{"formula": "monoclinic KAl2GeAs", "sg": "P21/c", "xc": "r²SCAN+rVV10", "κL along the highest-κ direction at 300 K (r2SCAN, BTE) [W/(m K)]": 7.10}
{"formula": "cubic Mg3N2", "xc": "r²SCAN", "κL along the highest-κ direction at 300 K (r2SCAN, BTE) [W/(m K)]": 14.47}
{"formula": "NiAs-type MgS", "sg": "P63/mmc", "xc": "r²SCAN+rVV10", "κL along the highest-κ direction at 300 K (r2SCAN, BTE) [W/(m K)]": 11.33}
{"formula": "CuPt-ordered In2AsP", "case": "temperature: 300", "xc": "r²SCAN+rVV10", "κL along the highest-κ direction at 300 K (r2SCAN, BTE) [W/(m K)]": 32.88, "isotopically pure average lattice thermal conductivity at 300 K (r2SCAN, BTE) [W/(m K)]": 32.68, "4-phonon to total scattering rate ratio for heat-carrying modes (phonon BTE, r2SCAN, 300 K) [%]": 32.0, "Λ50 at 300 K (phonon BTE, r2SCAN) [nm]": 695.9, "lattice thermal conductivity κa at 300 K from r2SCAN BTE calculations [W/(m K)]": 32.43, "κL along b at 300 K (r2SCAN, phonon BTE) [W/(m K)]": 32.43}
{"formula": "MgBe2S3", "sg": "Cc", "case": "temperature: 300", "xc": "r²SCAN+rVV10", "κL along the highest-κ direction at 300 K (r2SCAN, BTE) [W/(m K)]": 24.40, "isotopically pure average lattice thermal conductivity at 300 K (r2SCAN, BTE) [W/(m K)]": 23.78, "4-phonon to total scattering rate ratio for heat-carrying modes (phonon BTE, r2SCAN, 300 K) [%]": 4.7, "Λ50 at 300 K (phonon BTE, r2SCAN) [nm]": 130.2, "lattice thermal conductivity κa at 300 K from r2SCAN BTE calculations [W/(m K)]": 23.98, "κL along b at 300 K (r2SCAN, phonon BTE) [W/(m K)]": 22.20}
{"formula": "monoclinic Zn2Be11S12", "sg": "C2", "case": "temperature: 300", "xc": "r²SCAN", "κL along the highest-κ direction at 300 K (r2SCAN, BTE) [W/(m K)]": 31.92, "isotopically pure average lattice thermal conductivity at 300 K (r2SCAN, BTE) [W/(m K)]": 23.61, "4-phonon to total scattering rate ratio for heat-carrying modes (phonon BTE, r2SCAN, 300 K) [%]": 9.1, "Λ50 at 300 K (phonon BTE, r2SCAN) [nm]": 42.2, "lattice thermal conductivity κa at 300 K from r2SCAN BTE calculations [W/(m K)]": 31.84, "κL along b at 300 K (r2SCAN, phonon BTE) [W/(m K)]": 31.02}
{"formula": "B3 BeSe", "case": "temperature: 300", "xc": "r²SCAN+rVV10", "κL along the highest-κ direction at 300 K (r2SCAN, BTE) [W/(m K)]": 105.32, "isotopically pure average lattice thermal conductivity at 300 K (r2SCAN, BTE) [W/(m K)]": 256.60, "4-phonon to total scattering rate ratio for heat-carrying modes (phonon BTE, r2SCAN, 300 K) [%]": 8.0, "Λ50 at 300 K (phonon BTE, r2SCAN) [nm]": 131.2, "lattice thermal conductivity κa at 300 K from r2SCAN BTE calculations [W/(m K)]": 105.32, "κL along b at 300 K (r2SCAN, phonon BTE) [W/(m K)]": 105.32}
{"formula": "CoCrO3", "sg": "R-3", "case": "temperature: 300", "xc": "r²SCAN", "remark": "without scattering by spins", "κL along the highest-κ direction at 300 K (r2SCAN, BTE) [W/(m K)]": 64.16, "isotopically pure average lattice thermal conductivity at 300 K (r2SCAN, BTE) [W/(m K)]": 58.55, "lattice thermal conductivity κa at 300 K from r2SCAN BTE calculations [W/(m K)]": 54.96, "κL along b at 300 K (r2SCAN, phonon BTE) [W/(m K)]": 54.96, "lattice contribution to the c-axis thermal conductivity at 300 K from Boltzmann transport theory at the r2SCAN level [W/(m K)]": 64.16}
{"formula": "wurtzite-derived orthorhombic ZnSnN2", "sg": "Pna21", "case": "temperature: 300", "xc": "r²SCAN", "κL along the highest-κ direction at 300 K (r2SCAN, BTE) [W/(m K)]": 45.52, "isotopically pure average lattice thermal conductivity at 300 K (r2SCAN, BTE) [W/(m K)]": 51.78, "4-phonon to total scattering rate ratio for heat-carrying modes (phonon BTE, r2SCAN, 300 K) [%]": 5.5, "Λ50 at 300 K (phonon BTE, r2SCAN) [nm]": 262.3, "lattice thermal conductivity κa at 300 K from r2SCAN BTE calculations [W/(m K)]": 43.53, "κL along b at 300 K (r2SCAN, phonon BTE) [W/(m K)]": 43.90}
{"formula": "Zn4TeSe3", "sg": "P-43m", "xc": "r²SCAN+rVV10", "κL along the highest-κ direction at 300 K (r2SCAN, BTE) [W/(m K)]": 13.91, "gain in phonon thermal conductivity at 300 K on removing isotope scattering (r2SCAN with a dispersion correction) [%]": 4.0}
{"formula": "monoclinic Ba2YAlO5", "sg": "P21/c", "case": "temperature: 300", "xc": "r²SCAN", "κL along the highest-κ direction at 300 K (r2SCAN, BTE) [W/(m K)]": 2.11, "isotopically pure average lattice thermal conductivity at 300 K (r2SCAN, BTE) [W/(m K)]": 1.91, "4-phonon to total scattering rate ratio for heat-carrying modes (phonon BTE, r2SCAN, 300 K) [%]": 12.9, "Λ50 at 300 K (phonon BTE, r2SCAN) [nm]": 20.8, "lattice thermal conductivity κa at 300 K from r2SCAN BTE calculations [W/(m K)]": 1.83, "κL along b at 300 K (r2SCAN, phonon BTE) [W/(m K)]": 2.11}
{"formula": "orthorhombic Ba4Mn2O7", "sg": "Cmce", "case": "temperature: 300", "xc": "r²SCAN", "remark": "without scattering by spins", "κL along the highest-κ direction at 300 K (r2SCAN, BTE) [W/(m K)]": 5.77, "isotopically pure average lattice thermal conductivity at 300 K (r2SCAN, BTE) [W/(m K)]": 5.37, "lattice thermal conductivity κa at 300 K from r2SCAN BTE calculations [W/(m K)]": 4.55, "κL along b at 300 K (r2SCAN, phonon BTE) [W/(m K)]": 5.77, "lattice contribution to the c-axis thermal conductivity at 300 K from Boltzmann transport theory at the r2SCAN level [W/(m K)]": 5.75}
{"formula": "monoclinic Pt3SnO8", "sg": "P2/m", "case": "temperature: 300", "xc": "r²SCAN", "κL along the highest-κ direction at 300 K (r2SCAN, BTE) [W/(m K)]": 104.41, "isotopically pure average lattice thermal conductivity at 300 K (r2SCAN, BTE) [W/(m K)]": 53.23, "4-phonon to total scattering rate ratio for heat-carrying modes (phonon BTE, r2SCAN, 300 K) [%]": 4.5, "Λ50 at 300 K (phonon BTE, r2SCAN) [nm]": 116.4, "lattice thermal conductivity κa at 300 K from r2SCAN BTE calculations [W/(m K)]": 16.99, "κL along b at 300 K (r2SCAN, phonon BTE) [W/(m K)]": 104.41}
{"formula": "orthorhombic Sn3Te2Se", "sg": "Pnma", "xc": "r²SCAN+rVV10", "κL along the highest-κ direction at 300 K (r2SCAN, BTE) [W/(m K)]": 1.45}
{"formula": "KLuMg6S8", "sg": "P-3m1", "case": "temperature: 300", "xc": "r²SCAN", "κL along the highest-κ direction at 300 K (r2SCAN, BTE) [W/(m K)]": 13.41, "isotopically pure average lattice thermal conductivity at 300 K (r2SCAN, BTE) [W/(m K)]": 10.14, "4-phonon to total scattering rate ratio for heat-carrying modes (phonon BTE, r2SCAN, 300 K) [%]": 10.0, "Λ50 at 300 K (phonon BTE, r2SCAN) [nm]": 31.7, "lattice thermal conductivity κa at 300 K from r2SCAN BTE calculations [W/(m K)]": 13.41, "κL along b at 300 K (r2SCAN, phonon BTE) [W/(m K)]": 13.41}
{"formula": "monoclinic CsAlS2", "sg": "C2/c", "case": "temperature: 300", "xc": "r²SCAN", "κL along the highest-κ direction at 300 K (r2SCAN, BTE) [W/(m K)]": 6.56, "isotopically pure average lattice thermal conductivity at 300 K (r2SCAN, BTE) [W/(m K)]": 2.58, "4-phonon to total scattering rate ratio for heat-carrying modes (phonon BTE, r2SCAN, 300 K) [%]": 19.0, "Λ50 at 300 K (phonon BTE, r2SCAN) [nm]": 10.1, "lattice thermal conductivity κa at 300 K from r2SCAN BTE calculations [W/(m K)]": 1.43, "κL along b at 300 K (r2SCAN, phonon BTE) [W/(m K)]": 0.50}
{"formula": "tetragonal PdPt4S5", "sg": "P42/mmc", "case": "temperature: 300", "xc": "r²SCAN", "κL along the highest-κ direction at 300 K (r2SCAN, BTE) [W/(m K)]": 52.99, "isotopically pure average lattice thermal conductivity at 300 K (r2SCAN, BTE) [W/(m K)]": 47.14, "4-phonon to total scattering rate ratio for heat-carrying modes (phonon BTE, r2SCAN, 300 K) [%]": 9.0, "Λ50 at 300 K (phonon BTE, r2SCAN) [nm]": 147.1, "lattice thermal conductivity κa at 300 K from r2SCAN BTE calculations [W/(m K)]": 52.99, "κL along b at 300 K (r2SCAN, phonon BTE) [W/(m K)]": 52.99}
{"formula": "AgCuSiTe3", "sg": "Cc", "case": "temperature: 300", "xc": "r²SCAN", "κL along the highest-κ direction at 300 K (r2SCAN, BTE) [W/(m K)]": 1.80, "isotopically pure average lattice thermal conductivity at 300 K (r2SCAN, BTE) [W/(m K)]": 1.72, "4-phonon to total scattering rate ratio for heat-carrying modes (phonon BTE, r2SCAN, 300 K) [%]": 17.0, "Λ50 at 300 K (phonon BTE, r2SCAN) [nm]": 112.9, "lattice thermal conductivity κa at 300 K from r2SCAN BTE calculations [W/(m K)]": 1.76, "κL along b at 300 K (r2SCAN, phonon BTE) [W/(m K)]": 1.62}
{"formula": "orthorhombic Sc2TeS2", "sg": "Immm", "case": "temperature: 300", "xc": "r²SCAN+rVV10", "κL along the highest-κ direction at 300 K (r2SCAN, BTE) [W/(m K)]": 7.95, "isotopically pure average lattice thermal conductivity at 300 K (r2SCAN, BTE) [W/(m K)]": 6.66, "4-phonon to total scattering rate ratio for heat-carrying modes (phonon BTE, r2SCAN, 300 K) [%]": 17.7, "Λ50 at 300 K (phonon BTE, r2SCAN) [nm]": 24.2, "lattice thermal conductivity κa at 300 K from r2SCAN BTE calculations [W/(m K)]": 7.21, "κL along b at 300 K (r2SCAN, phonon BTE) [W/(m K)]": 7.95}
{"formula": "cubic Ru2HfSi", "sg": "Fm-3m", "case": "temperature: 300", "xc": "r²SCAN", "κL along the highest-κ direction at 300 K (r2SCAN, BTE) [W/(m K)]": 16.04, "isotopically pure average lattice thermal conductivity at 300 K (r2SCAN, BTE) [W/(m K)]": 17.92, "4-phonon to total scattering rate ratio for heat-carrying modes (phonon BTE, r2SCAN, 300 K) [%]": 4.4, "Λ50 at 300 K (phonon BTE, r2SCAN) [nm]": 28.1, "lattice thermal conductivity κa at 300 K from r2SCAN BTE calculations [W/(m K)]": 16.04, "κL along b at 300 K (r2SCAN, phonon BTE) [W/(m K)]": 16.04}
{"formula": "tetragonal Mg3HgTe4", "sg": "I-42m", "case": "temperature: 300", "xc": "r²SCAN+rVV10", "κL along the highest-κ direction at 300 K (r2SCAN, BTE) [W/(m K)]": 1.96, "isotopically pure average lattice thermal conductivity at 300 K (r2SCAN, BTE) [W/(m K)]": 1.93, "four-phonon contribution to the total scattering rate of heat-carrying phonons at 300 K (dispersion-corrected r2SCAN) [%]": 25, "Λ50 at 300 K (phonon BTE, r2SCAN) [nm]": 59.5, "lattice thermal conductivity κa at 300 K from r2SCAN BTE calculations [W/(m K)]": 1.96, "κL along b at 300 K (r2SCAN, phonon BTE) [W/(m K)]": 1.96}
{"formula": "tetragonal Mg3Sb2", "sg": "I-42d", "case": "temperature: 300", "experiment": "Mg3Sb2 (P-3m1): thermal conductivity = 1.55 W/(m K) (single crystal, in the basal plane, steady state below 300 K)", "xc": "r²SCAN", "κL along the highest-κ direction at 300 K (r2SCAN, BTE) [W/(m K)]": 4.40, "isotopically pure average lattice thermal conductivity at 300 K (r2SCAN, BTE) [W/(m K)]": 4.25, "4-phonon to total scattering rate ratio for heat-carrying modes (phonon BTE, r2SCAN, 300 K) [%]": 8.5, "Λ50 at 300 K (phonon BTE, r2SCAN) [nm]": 94.2, "lattice thermal conductivity κa at 300 K from r2SCAN BTE calculations [W/(m K)]": 4.40, "κL along b at 300 K (r2SCAN, phonon BTE) [W/(m K)]": 4.40}
{"formula": "monoclinic LaAgZnTeO6", "sg": "P21", "case": "temperature: 300", "xc": "r²SCAN", "κL along the highest-κ direction at 300 K (r2SCAN, BTE) [W/(m K)]": 1.98, "isotopically pure average lattice thermal conductivity at 300 K (r2SCAN, BTE) [W/(m K)]": 1.77, "4-phonon to total scattering rate ratio for heat-carrying modes (phonon BTE, r2SCAN, 300 K) [%]": 14.7, "Λ50 at 300 K (phonon BTE, r2SCAN) [nm]": 20.7, "lattice thermal conductivity κa at 300 K from r2SCAN BTE calculations [W/(m K)]": 1.86, "κL along b at 300 K (r2SCAN, phonon BTE) [W/(m K)]": 1.98}
{"formula": "tetragonal SiTe2", "sg": "I-42d", "case": "temperature: 300", "xc": "r²SCAN", "κL along the highest-κ direction at 300 K (r2SCAN, BTE) [W/(m K)]": 3.62, "isotopically pure average lattice thermal conductivity at 300 K (r2SCAN, BTE) [W/(m K)]": 3.38, "4-phonon to total scattering rate ratio for heat-carrying modes (phonon BTE, r2SCAN, 300 K) [%]": 10.0, "Λ50 at 300 K (phonon BTE, r2SCAN) [nm]": 31.7, "lattice thermal conductivity κa at 300 K from r2SCAN BTE calculations [W/(m K)]": 3.09, "κL along b at 300 K (r2SCAN, phonon BTE) [W/(m K)]": 3.09}